Computed values

Rb3YCl6 (R-3), on the lattice of Rb3YBr6
functional: LDA
remark: without LO-TO splitting
highest-frequency Γ mode without LO–TO splitting: 252 cm-1

Y2ScInN4 (Cmmm), -3% uniaxial strain along [010]
functional: r2SCAN
remark: without LO-TO splitting
highest-frequency Γ mode without LO–TO splitting: 658 cm-1

Mn3Ge (I4/mmm), +1% biaxial strain in the (100) plane
functional: PBEsol
remark: not the ground state; without LO-TO splitting
highest-frequency Γ mode without LO–TO splitting: 313 cm-1

Cs2RbPF6 (Fm-3m), on the lattice of Cs2RbAsF6
functional: r2SCAN
remark: without LO-TO splitting
highest-frequency Γ mode without LO–TO splitting: 459 cm-1

Ta3Li2 (I4/mmm)
functional: PBEsol
remark: without LO-TO splitting
highest-frequency Γ mode without LO–TO splitting: 403 cm-1

Rb2KAt3 (P-3m1)
functional: r2SCAN
remark: without LO-TO splitting
highest-frequency Γ mode without LO–TO splitting: 110 cm-1

MnFeAl2 (P4/mmm)
functional: LDA
remark: without LO-TO splitting
highest-frequency Γ mode without LO–TO splitting: 362 cm-1

MgFePt2 (P4/mmm), -0.5% biaxial strain in the (001) plane
functional: EAM (force field)
remark: doubtful: it relaxed to a cell whose proportions differ from the given one's by over 8%; without LO-TO splitting
highest-frequency Γ mode without LO–TO splitting: 264 cm-1

Cs4Na2Li2TeSe3 (Fmm2), at 6 GPa
functional: HSE06
remark: without LO-TO splitting
highest-frequency Γ mode without LO–TO splitting: 349 cm-1

Y2S2Te (P-3m1)
functional: r2SCAN
remark: without LO-TO splitting
highest-frequency Γ mode without LO–TO splitting: 287 cm-1

MoVS4 (P-6m2)
functional: rVV10
remark: without LO-TO splitting
highest-frequency Γ mode without LO–TO splitting: 437 cm-1

K2MgCdAs2 (P-4m2)
functional: PBEsol
remark: without LO-TO splitting
highest-frequency Γ mode without LO–TO splitting: 264 cm-1

Mg4RhCu3 (P4/mmm)
functional: PET-MAD-S 1.6 (machine-learned potential)
remark: without LO-TO splitting
highest-frequency Γ mode without LO–TO splitting: 316 cm-1

MoNi2Al (P4/mmm), +1.5% shear strain between [110] and [001]
functional: HSE06
remark: without LO-TO splitting
highest-frequency Γ mode without LO–TO splitting: 335 cm-1

TaVGa (Imma), -1% biaxial strain in the (100) plane
functional: MACE-MPA-0 (machine-learned potential)
remark: without LO-TO splitting
highest-frequency Γ mode without LO–TO splitting: 318 cm-1

MgAu2GeO4 (I-4), on the lattice of MgAg2GeO4
functional: PBEsol
remark: without LO-TO splitting
highest-frequency Γ mode without LO–TO splitting: 738 cm-1

Pt7Ni (Fm-3m), +2% biaxial strain in the (001) plane, other dimensions held
functional: MEAM (force field)
remark: without LO-TO splitting
highest-frequency Γ mode without LO–TO splitting: 181 cm-1

rock salt CdO, -2.4% uniaxial strain along [001]
functional: HSE06
remark: without LO-TO splitting
highest-frequency Γ mode without LO–TO splitting: 318 cm-1
expt.: unstrained CdO (rocksalt, Fm-3m): highest zone-centre phonon = 262 cm⁻¹ (infrared measurements)

Ca2SiGeO6 (Fm-3m)
functional: MACE-MPA-0 (machine-learned potential)
remark: without LO-TO splitting
highest-frequency Γ mode without LO–TO splitting: 862 cm-1

Ti2AuH2 (I4/mmm)
functional: HSE06
remark: without LO-TO splitting
highest-frequency Γ mode without LO–TO splitting: 1360 cm-1

Sr2FeO2F2 (I4/mmm), -2.4% uniaxial strain along [110]
functional: r2SCAN
remark: without LO-TO splitting
highest-frequency Γ mode without LO–TO splitting: 521 cm-1

PdAg3Zn4 (P4/mmm)
functional: N12
remark: without LO-TO splitting
highest-frequency Γ mode without LO–TO splitting: 174 cm-1

Ag2Cd2In2TeSe5 (P1)
functional: r2SCAN
remark: without LO-TO splitting
highest-frequency Γ mode without LO–TO splitting: 220 cm-1

marcasite-type IrN2
functional: SevenNet-l3i5 (machine-learned potential)
remark: without LO-TO splitting
highest-frequency Γ mode without LO–TO splitting: 743 cm-1